Calculated properties

compound & space group & system & experimental value & method & remark & result \\
\hline
copper aluminum oxide & P6$_3$/mmc & keeping the CuGaO$_2$ lattice & unstrained CuAlO2 (R-3m): electronic permittivity = 3.6 (single crystal, along c, refractive index from interference fringes) & PBEsol & - & frequency of the lowest Γ-point optical mode (negative values denote imaginary frequencies) 83.74 1/cm; average high-frequency dielectric constant 5.435; long-wavelength refractive index n$_∞$ averaged over polarisation directions 2.331; optical birefringence (extraordinary minus ordinary) -0.276 \\
scandium indium nitride Sc$_3$InN$_4$ & Pm-3m & (001) in-plane biaxial strain of -2.4%, no out-of-plane cell relaxation & - & PBE & - & frequency of the lowest Γ-point optical mode (negative values denote imaginary frequencies) 154.1 1/cm \\
Ni2AuIn3 & Cccm & - & - & SevenNet-l3i5 (machine-learned potential) & - & frequency of the lowest Γ-point optical mode (negative values denote imaginary frequencies) 31.43 1/cm \\
LuGa2AlO6 & Cm & - & - & SevenNet-l3i5+D3(BJ) (machine-learned potential) & doubtful: it relaxed to a cell whose proportions differ from the given one's by over 8% & frequency of the lowest Γ-point optical mode (negative values denote imaginary frequencies) 91.91 1/cm \\
cadmium zinc oxide CdZnO$_2$ & R3m & -1.5% equibiaxial strain in (10-10) & - & PET-MAD-S 1.6 (machine-learned potential) & - & frequency of the lowest Γ-point optical mode (negative values denote imaginary frequencies) 57.74 1/cm \\
Bi$_2$GeTe$_4$ & - & sheet & - & PBEsol & - & frequency of the lowest Γ-point optical mode (negative values denote imaginary frequencies) 31.50 1/cm \\
rubidium tetrachloroplatinate & P4/mmm & - & - & r²SCAN & - & frequency of the lowest Γ-point optical mode (negative values denote imaginary frequencies) 66.22 1/cm \\
BGaP$_2$ & P-4m2 & - & - & PBEsol & - & frequency of the lowest Γ-point optical mode (negative values denote imaginary frequencies) 162.7 1/cm \\
BiSbSe$_2$Te & R3m & - & - & PET-MAD-S 1.6+D3(BJ) (machine-learned potential) & - & frequency of the lowest Γ-point optical mode (negative values denote imaginary frequencies) 40.89 1/cm \\
CdHgSSe & R3m & under uniaxial strain of +2.4% in the [0001] direction, other dimensions fixed & - & PBEsol & - & frequency of the lowest Γ-point optical mode (negative values denote imaginary frequencies) 30.04 1/cm \\
magnesium zinc selenide MgZnSe$_2$ & P6$_3$mc & - & - & PBE & - & frequency of the lowest Γ-point optical mode (negative values denote imaginary frequencies) 34.33 1/cm; average high-frequency dielectric constant 5.882 \\
intermetallic WMo & Cmmm & -1.6% strain applied along the [001] axis & - & AM05 & - & frequency of the lowest Γ-point optical mode (negative values denote imaginary frequencies) 152.2 1/cm \\
C$_5$Ge & P3m1 & (0001) in-plane biaxial strain of +2.4%, no out-of-plane cell relaxation & - & PBEsol & - & frequency of the lowest Γ-point optical mode (negative values denote imaginary frequencies) 222.2 1/cm; average high-frequency dielectric constant 7.435; long-wavelength refractive index n$_∞$ averaged over polarisation directions 2.727; optical birefringence (extraordinary minus ordinary) -0.032 \\
intermetallic TiMo$_2$ & P-3m1 & - & - & PBE & - & frequency of the lowest Γ-point optical mode (negative values denote imaginary frequencies) 188.8 1/cm \\
indium aluminum antimonide InAlSb$_2$ & P-4m2 & -0.75% equibiaxial strain in (001) & - & PET-MAD-S 1.6 (machine-learned potential) & - & frequency of the lowest Γ-point optical mode (negative values denote imaginary frequencies) 47.53 1/cm \\
tungsten molybdenum sulfide WMoS$_4$ & - & sheet, uniaxial Δa/a$_0$ = +3.2%, with a the shortest lattice vector & - & PET-OMat-S+D3(BJ) (machine-learned potential) & - & frequency of the lowest Γ-point optical mode (negative values denote imaginary frequencies) 144.3 1/cm \\
Ge$_5$Si & P-3m1 & -3% equibiaxial strain in (0001) & - & PET-OMAD-S (machine-learned potential) & - & frequency of the lowest Γ-point optical mode (negative values denote imaginary frequencies) 37.12 1/cm \\
zinc silicon nitride & P3m1 & +1.5% equibiaxial strain in (0001) & - & MACE-MPA-0 (machine-learned potential) & - & frequency of the lowest Γ-point optical mode (negative values denote imaginary frequencies) 163.3 1/cm \\
strontium silver zirconium sulfide SrAg$_2$ZrS$_4$ & Cmm2 & - & - & PBE & - & frequency of the lowest Γ-point optical mode (negative values denote imaginary frequencies) 41.99 1/cm \\
LaScO3 & P3m1 & - & LaScO3 (Pnma): refractive index = 2.15 (film, ellipsometry at 400 nm) & PBEsol & - & frequency of the lowest Γ-point optical mode (negative values denote imaginary frequencies) 133.7 1/cm; average high-frequency dielectric constant 5.080; long-wavelength refractive index n$_∞$ averaged over polarisation directions 2.254; optical birefringence (extraordinary minus ordinary) -0.054 \\
intermetallic LiRhAl$_2$ & Fm-3m & (001) in-plane biaxial strain of +2%, no out-of-plane cell relaxation & - & PBEsol & - & frequency of the lowest Γ-point optical mode (negative values denote imaginary frequencies) 191.7 1/cm \\
barium tin nitride BaSnN$_3$ & Pm-3m & - & - & r²SCAN & - & frequency of the lowest Γ-point optical mode (negative values denote imaginary frequencies) 127.3 1/cm \\
V4GaAlB4 & Cmmm & - & - & MACE-MPA-0 (machine-learned potential) & - & frequency of the lowest Γ-point optical mode (negative values denote imaginary frequencies) 128.8 1/cm \\
yttrium iridium gallium antimonide Y$_3$Ir$_2$Ga$_2$Sb$_2$ & C2/m & - & - & SevenNet-0 (machine-learned potential) & - & frequency of the lowest Γ-point optical mode (negative values denote imaginary frequencies) 21.39 1/cm \\